| crystal | symmetry | system | method | remark | result | experiment |
|---|---|---|---|---|---|---|
| cubic antiperovskite Sr3SnO | - | -1.2% (001) biaxial strain | DFT-PBEsol | - | energy relative to the unstrained cell 2.689 meV/atom; mean in-plane stress, positive in tension -1.402 GPa | - |
| potassium scandium sulfide (KScS2) | No. 164 | - | DFT-PBEsol | - | volume 22.5 Å³ per atom | KScS2 (R-3m): volume = 22.76 Å³/atom (292 K, diffraction) |
| Ti6ZnAl | Pm-3 | - | PET-OMAD-S (machine-learned potential) | - | longitudinal speed of sound in a polycrystal 6.020 km/s; transverse speed of sound in a polycrystal 3.281 km/s; elastic Debye temperature 434.8 K | - |
| Cr2FeCoAl8 intermetallic | No. 139 | - | PET-OMat-S (machine-learned potential) | not the ground state | elastic constant C44 130.5 GPa; Poisson's ratio (Hill average) 0.271; longitudinal speed of sound in a polycrystal 7.084 km/s; transverse speed of sound in a polycrystal 3.974 km/s; elastic Debye temperature 552.0 K | - |
| In3AlP3Sb | No. 160 | [0001], [11-20] shear strain component = +3.38% | DFT-PBEsol | - | energy relative to the unstrained cell 2.319 meV/atom; shear stress 0.849 GPa | - |
| SbF3 | No. 40 | pressure: 1.5 GPa | PET-OMAD-S+D3(BJ) (machine-learned potential) | - | lowest optical phonon at the zone centre (negative if imaginary) 70.52 cm⁻¹ | - |
| actinium rhodium hydride (AcRhH6) | No. 166 | -2% (0001) biaxial strain | DFT-r2SCAN | - | lowest optical phonon at the zone centre (negative if imaginary) 90.50 cm⁻¹ | - |
| Nb2BP | No. 194 | - | DFT-PBEsol | - | elastic constant C33 413.9 GPa; elastic constant C44 213.7 GPa; Poisson's ratio (Hill average) 0.227; longitudinal speed of sound in a polycrystal 7.814 km/s; transverse speed of sound in a polycrystal 4.646 km/s; elastic Debye temperature 638.0 K | - |